crystal  space group  case  method  remark  volume [Å³/atom]  experimental value
cuprous oxide  No. 224  -  MACE-MPA-0 (machine-learned potential)  -  13.2  volume = 12.96 Å³/atom (diffraction)
tetragonal BaTiO3  P4mm  -0.75% biaxial strain in the (100) plane  rigid-ion Morse (force field)  doubtful  12.7  unstrained BaTiO3 (P4mm): volume = 12.81 Å³/atom (298 K, diffraction)